Calculated properties

- Al2PAs [R3m], ε_biax = +2% in the (0001) plane: PBEsol lowest Γ-point phonon frequency excluding acoustic modes (imaginary reported as negative) 86.95 1/cm, one-third of the trace of the high-frequency dielectric tensor 9.038
- AlInCu2S4 [P-3m1]: PBEsol electron effective mass m* 0.23 m₀
- Sn2Fe3Cr3 [P-6m2], +1% uniaxial strain parallel to [0001]: PBE atomic volume 14.3 Å³ per atom
- ZnMgO2 [P3m1], +1.5% uniaxial strain parallel to [11-20]: PBEsol length of lattice vector a 3.265 Å, lattice parameter c 5.102 Å, density ρ 4.246 g/cm3, mean nearest-neighbor separation 1.976 Å, d_min(Zn–first shell) 1.983 Å, maximum first-shell bond length around zinc 1.986 Å
- As2S3, sheet, -1% uniaxial strain in its plane, at right angles to a shortest lattice vector: PBEsol+D3 conduction band minimum below the vacuum level 3.70 eV
- SnSi4CGe4 [Cm]: r2SCAN length of lattice vector a 12.80 Å, unit cell dimension b 3.794 Å, lattice parameter c 9.372 Å, density ρ 4.472 g/cm3, mean nearest-neighbor separation 2.239 Å, cell angle beta (conventional cell) 119.5 deg
- Cd2SeTe [P-4m2]: Stillinger-Weber (force field) atomic volume 30.7 Å³ per atom
- AlTa3C [Pm-3m]: revPBE (remark: without LO-TO splitting) highest Γ-point phonon frequency 691 1/cm
- wurtzite aluminum phosphide: GW (G0W0@LDA) calculated E_gap 2.77 eV; vs measured: AlP (cubic, F-43m): band gap = 2.42 eV
- barium monosilicide [Cmcm], ε_biax = +3% in the (001) plane: rSCAN (remark: doubtful) mean Fermi velocity ⟨v_F⟩ 3.337 10⁵ m/s
- titanium orthosilicate [C2], ε_biax = +2% in the (001) plane: PBEsol atomic volume 20.9 Å³ per atom
- barium aluminum tantalate [P4/mmm], +2% biaxial (001) strain at constant perpendicular cell length: PBEsol ΔE vs. the undeformed cell 12.78 meV atom⁻¹, average in-plane stress (tensile positive) 7.888 GPa
- SbNbO4 [P4/mmm]: PBEsol atomic volume 11.0 Å³ per atom; vs measured: SbNbO4 (Pna21): volume = 13.47 Å³/atom (diffraction)
- Si3CO8 [C2], +1.5% biaxial (001) strain at constant perpendicular cell length: PBEsol electron effective mass m* 0.53 m₀
- chalcopyrite-type zinc germanium phosphide, ε_biax = -3% in the (001) plane: r2SCAN hole effective mass (harmonic mean over directions) 0.214 m₀, ΔE vs. the undeformed cell 17.73 meV atom⁻¹, average in-plane stress (tensile positive) -4.832 GPa; vs measured: unstrained ZnGeP2 (I-42d): hole mass = 0.5 m_e (260 to 430 K, transport)
- Ga3B2N5 [I-4m2], applied [001]–[110] shear of +1.5%: LAK electron effective mass m* 0.33 m₀
- Au3Ir3Mn2 [P-4m2]: MACE-MPA-0 (machine-learned potential) bulk modulus 184 GPa
- antiperovskite Mn3ZnC [Pm-3m], spins alternating (111) planes: PBE density ρ 7.095 g/cm3, mean nearest-neighbor separation 2.074 Å
- In3GaN3As [P3m1], +2% biaxial strain in the (11-20) plane: PBEsol lowest Γ-point phonon frequency excluding acoustic modes (imaginary reported as negative) 29.35 1/cm
- Ni3B [Pnma], +1.2% uniaxial strain along [010]: PET-OMat-S (machine-learned potential) atomic volume 9.4 Å³ per atom; vs measured: unstrained Ni3B (Pnma): volume = 9.48 Å³/atom (293 K, diffraction)
- rhombohedral lanthanum gallate [R-3c], ε_biax = +1.5% in the (0001) plane: MACE-MPA-0 (machine-learned potential) ΔE vs. the undeformed cell 5.888 meV atom⁻¹, average in-plane stress (tensile positive) 5.097 GPa
- ZnCdMgO3 [P3m1], ε_biax = -2% in the (11-20) plane: PBE+D3(BJ) electron effective mass m* 0.22 m₀
- Mg2SSe [P4/mmm], -1.5% uniaxial strain parallel to [110]: PBEsol length of lattice vector a 3.740 Å, lattice parameter c 5.332 Å, density ρ 3.554 g/cm3, mean nearest-neighbor separation 2.620 Å, d_min(Se–first shell) 2.620 Å, maximum first-shell bond length around selenium 2.669 Å
- B20 ruthenium monosilicide: PBE calculated E_gap 0.22 eV; vs measured: band gap = 0.26 eV (electrical transport)
- α-PbO2-type germanium dioxide: B3LYP calculated E_gap 3.54 eV; vs measured: GeO2 (rutile, P42/mnm): band gap = 4.6 eV (single crystal, spectroscopic ellipsometry)
- Ga2TeSe [R3m], ε_biax = +2% in the (0001) plane: HSE06@PBE (remark: doubtful: the gap is so narrow that the bands may be crossed or inverted) calculated E_gap 0.10 eV; vs measured: GaTe0.5Se0.5 (alloy, monoclinic, C2/m): band gap = 1.8 eV (nanostructure, photoluminescence)
- FeCa2F6 [Cmce]: PBE+U largest on-site spin moment 3.790 μ_B
- tantalum phosphide [P-6m2]: PBE DOS near E_F (about ±0.2 eV) 0.152 states/eV per atom, mean Fermi velocity ⟨v_F⟩ 4.091 10⁵ m/s
- Fe2PtCo [Pmmm]: SevenNet-0 (machine-learned potential) (remark: without LO-TO splitting) highest Γ-point phonon frequency 278 1/cm
- SnGeSi4N8 [Pm]: GFN1-xTB (tight binding) (remark: without LO-TO splitting) highest Γ-point phonon frequency 908 1/cm
- strontium hydride chloride [P4/nmm]: GW (G0W0@LDA) calculated min. direct gap 6.054 eV
- 3C-silicon carbide [F-43m], -1.5% uniaxial strain parallel to [001]: vdW-DF-cx atomic volume 10.5 Å³ per atom; vs measured: unstrained SiC (F-43m): volume = 10.35 Å³/atom (diffraction)